Calculated properties

Mn3Si [P63/mmc], in the unit cell of Mn3Ge / DFT (r2SCAN) / electronic density of states near the Fermi level (within about 0.2 eV) 0.699 states/eV per atom / spin polarization ratio near the Fermi energy -27.26 % / largest atomic spin magnetic moment 3.509 Bohr magnetons; vs experiment: unstrained Mn3Si (Fm-3m): ordered moment 1.72 μB (single crystal, for Mn, single-crystal neutron diffraction)
Al3BN2Sb2 [Pm] / r²SCAN+D3(BJ) / electronic density of states near the Fermi level (within about 0.2 eV) 0.232 states/eV per atom
ordered In0.5Ga0.5As [Pmm2] / hybrid DFT (HSE06) / electronic density of states near the Fermi level (within about 0.2 eV) 0.290 states/eV per atom
Ba3Ga4Ge2 [C2/m], +1.5% biaxial strain parallel to (001), zero out-of-plane strain / DFT (r2SCAN) / electronic density of states near the Fermi level (within about 0.2 eV) 0.386 states/eV per atom / strain energy 3.984 meV/atom / ⟨σ_∥⟩ (tension positive) 1.578 GPa
Sr2Si3 [Cmcm], +2.4% (001) biaxial strain / r²SCAN-L / electronic density of states near the Fermi level (within about 0.2 eV) 0.455 states/eV per atom
Ti4NiAg [P4/mmm], -1% (110) biaxial strain / r²SCAN+rVV10 / electronic density of states near the Fermi level (within about 0.2 eV) 0.630 states/eV per atom / strain energy 1.484 meV/atom / ⟨σ_∥⟩ (tension positive) -1.710 GPa
Au2CuSn [R3m] / DFT (PBEsol) / electronic density of states near the Fermi level (within about 0.2 eV) 0.351 states/eV per atom / average Fermi velocity 9.522 10⁵ m/s
Y3Pd2Mg [P4/mmm] / r²SCAN+rVV10 / electronic density of states near the Fermi level (within about 0.2 eV) 0.643 states/eV per atom
MnCoZrSi2 [I-4m2] / DFT (PBEsol) / electronic density of states near the Fermi level (within about 0.2 eV) 0.987 states/eV per atom / spin polarization ratio near the Fermi energy -51.59 % / largest atomic spin magnetic moment 1.460 Bohr magnetons / MAE per atom (> 0 for easy axis) -0.013 meV/atom / magnetocrystalline anisotropy constant K (K > 0 for an easy axis) -0.147 MJ/m³ / orbital magnetic moment μ_L of the most magnetic species 0.022 Bohr magnetons
Fe3Pd3Mn2 [Pmmm], -1.6% (001) biaxial strain / DFT (PBEsol) (remark: not the ground state) / electronic density of states near the Fermi level (within about 0.2 eV) 1.003 states/eV per atom / spin polarization ratio near the Fermi energy -48.35 % / largest atomic spin magnetic moment 3.447 Bohr magnetons / strain energy 4.904 meV/atom / ⟨σ_∥⟩ (tension positive) -4.146 GPa
SnPd [Pnma] / rVV10 / electronic density of states near the Fermi level (within about 0.2 eV) 0.277 states/eV per atom
Pd2NiSi4 [R-3m] / hybrid DFT (HSE06) / electronic density of states near the Fermi level (within about 0.2 eV) 0.267 states/eV per atom
RuRh2CoAl4 [R-3m] / optB88-vdW / electronic density of states near the Fermi level (within about 0.2 eV) 0.193 states/eV per atom
L12 TiAl3 [Pm-3m] / DFT-LDA / electronic density of states near the Fermi level (within about 0.2 eV) 0.579 states/eV per atom / average Fermi velocity 5.259 10⁵ m/s
UPt [Cmcm], +3.6% biaxial strain in the (001) plane / DFT-LDA / electronic density of states near the Fermi level (within about 0.2 eV) 2.572 states/eV per atom / average Fermi velocity 1.296 10⁵ m/s / spin polarization ratio near the Fermi energy 5.06 %
NbPd2Au [R-3m] / WC / electronic density of states near the Fermi level (within about 0.2 eV) 0.748 states/eV per atom / average Fermi velocity 5.210 10⁵ m/s
WNb [Cmme] / DFT (r2SCAN) / electronic density of states near the Fermi level (within about 0.2 eV) 0.663 states/eV per atom / average Fermi velocity 6.052 10⁵ m/s
FeRhPt [I4mm], shear strain of +3.6% between the [001] and [100] directions / r²SCAN+SOC (remark: not the ground state) / electronic density of states near the Fermi level (within about 0.2 eV) 0.949 states/eV per atom / largest atomic spin magnetic moment 3.233 Bohr magnetons / largest single-atom μ_orb (magnitude) 0.055 Bohr magnetons
TiCrAl6 [P4/mmm] / hybrid DFT (HSE06) / electronic density of states near the Fermi level (within about 0.2 eV) 0.277 states/eV per atom / spin polarization ratio near the Fermi energy -33.25 % / largest atomic spin magnetic moment 3.184 Bohr magnetons
Fe2Mn3Pt [P-3m1] / revTPSS / electronic density of states near the Fermi level (within about 0.2 eV) 0.698 states/eV per atom / spin polarization ratio near the Fermi energy 78.68 % / largest atomic spin magnetic moment 2.847 Bohr magnetons
ZrTa3Si3Ge [Pm] / vdW-DF-cx / electronic density of states near the Fermi level (within about 0.2 eV) 0.543 states/eV per atom
WIr2Co [Ama2] / DFT (PBEsol) / electronic density of states near the Fermi level (within about 0.2 eV) 0.718 states/eV per atom / spin polarization ratio near the Fermi energy 0.38 % / shear modulus (VRH average) 182.9 GPa / VRH Young's modulus 467.8 GPa / largest atomic spin magnetic moment 0.226 Bohr magnetons / energy per atom referenced to the Amm2 structure 5.87 meV/atom
Pt2PdSi2 [P4/mbm] / DFT (r2SCAN) / electronic density of states near the Fermi level (within about 0.2 eV) 0.129 states/eV per atom
Ni3Pt4Cu [P4/mmm], +3% uniaxial strain along [001], other dimensions held / DFT-LDA / electronic density of states near the Fermi level (within about 0.2 eV) 1.506 states/eV per atom / spin polarization ratio near the Fermi energy -35.63 % / largest atomic spin magnetic moment 0.635 Bohr magnetons / MAE per atom (> 0 for easy axis) 0.221 meV/atom / magnetocrystalline anisotropy constant K (K > 0 for an easy axis) 2.721 MJ/m³ / orbital magnetic moment μ_L of the most magnetic species 0.004 Bohr magnetons
Sc2BC2 [I4/mmm], +1.5% biaxial strain parallel to (001), zero out-of-plane strain / WC / electronic density of states near the Fermi level (within about 0.2 eV) 0.381 states/eV per atom
TaPd2Cu [P4/mmm], on the lattice of TaAu2Cu / M06-SX / electronic density of states near the Fermi level (within about 0.2 eV) 0.339 states/eV per atom / average Fermi velocity 8.478 10⁵ m/s
Ba2RuMgN [P4/mmm] / hybrid DFT (HSE06) / electronic density of states near the Fermi level (within about 0.2 eV) 0.500 states/eV per atom / shear modulus (VRH average) 28.43 GPa / VRH Young's modulus 72.41 GPa / C11 88.59 GPa / C12 5.49 GPa / C13 25.68 GPa
Ba2Ni2Al [Immm] / DFT (PBEsol) / electronic density of states near the Fermi level (within about 0.2 eV) 0.808 states/eV per atom
LaYFe2CSi2 [Cm], uniaxial [010] strain of +2.4% / WC / electronic density of states near the Fermi level (within about 0.2 eV) 0.482 states/eV per atom
Pd3SnSSe4 [P3m1] / rev-vdW-DF2 / electronic density of states near the Fermi level (within about 0.2 eV) 0.433 states/eV per atom
Cu3HgZn [C2/c] / DFT (r2SCAN) / electronic density of states near the Fermi level (within about 0.2 eV) 0.257 states/eV per atom
Y2Cd3Si2 [C2/m] / DFT (PBEsol) / electronic density of states near the Fermi level (within about 0.2 eV) 0.441 states/eV per atom / shear modulus (VRH average) 44.97 GPa / VRH Young's modulus 113.8 GPa / VRH Poisson's ratio 0.266 / longitudinal sound speed in the polycrystalline material 4.640 km s⁻¹ / speed of sound (shear waves, polycrystal) 2.622 km s⁻¹